PBEsol run on RuPtNiSi3 (R3m) finished: electronic density of states near the Fermi level (within about 0.2 eV) = 0.646 states/eV per atom, c11 = 165.1 GPa, c12 = 165.6 GPa, c13 = 131.9 GPa, c33 = 193.3 GPa, c44 = 66.50 GPa
r2SCAN run on Rh2IrSb (I4/mmm), lattice parameters set to Rh2CoSb values finished: electronic density of states near the Fermi level (within about 0.2 eV) = 1.341 states/eV per atom, mean Fermi velocity ⟨v_F⟩ = 2.324 10⁵ m/s
PBEsol run on cinnabar-type mercuric telluride (remark: without LO-TO splitting) finished: highest optical phonon frequency at Γ = 165 cm^-1; vs measured: HgTe (zinc blende, F-43m): highest zone-centre phonon = 116 cm⁻¹ (film, 1.5 K, resonant Raman scattering)
WC run on Rh2AuAl (P4/mmm) (remark: without LO-TO splitting) finished: highest optical phonon frequency at Γ = 259 cm^-1
SevenNet-0+D3(BJ) (machine-learned potential) run on cubic caesium cadmium chloride (Pm-3m), biaxially strained by +4.5% in the (001) plane, cell otherwise fixed finished: elastic strain energy = 25.63 meV/atom, mean in-plane stress σ_∥ (positive = tensile) = 2.757 GPa
PBEsol run on dicalcium cuprate (Immm), [001] axis strained uniaxially by +1% (remark: without LO-TO splitting) finished: highest optical phonon frequency at Γ = 668 cm^-1; vs measured: unstrained Ca2CuO3 (Immm): highest zone-centre phonon = 670 cm⁻¹ (powder, FTIR transmission)
r²SCAN+rVV10 run on SnTiO3 (P2_1/m), (010)-plane biaxial strain: +2.4% finished: elastic strain energy = 3.756 meV/atom, mean in-plane stress σ_∥ (positive = tensile) = 1.666 GPa
WC run on rutile stannic oxide (P4_2/mnm), [110] axis strained uniaxially by -1.5% finished: computed band gap = 0.99 eV; vs measured: SnO2 (P42/mnm): band gap = 3.6 eV (n-type)
LDA+SOC run on NbPdS2 (P-6m2) finished: mean atomic volume = 16.8 Å^3/atom
HSE06 run on Mg5SSe4 (Immm), +3.6% uniaxial deformation along [010], cell otherwise fixed finished: computed band gap = 2.60 eV
HSE06 run on Hf2CS (R-3m) (remark: doubtful: it includes the strain energy of another functional's geometry) finished: enthalpy of formation = -1.38 eV per atom
HSE06 run on CdSiP2 (I-42d), +0.5% uniaxial strain along [100] finished: mean atomic volume = 21.3 Å^3/atom
LDA run on Nb2GeC MAX phase (P63/mmc) finished: enthalpy of formation = -0.66 eV per atom
RPA@r²SCAN run on AgNCO (Cmcm) finished: enthalpy of formation = 0.46 eV per atom
r²SCAN+D3(BJ) run on NS2O (P-1), at 4 GPa (remark: without LO-TO splitting) finished: highest optical phonon frequency at Γ = 1192 cm^-1
r2SCAN run on ZrSi2C3 (Imm2), +1.5% uniaxial strain along [010] finished: elastic strain energy = 1.767 meV/atom, tension-positive uniaxial stress = 3.091 GPa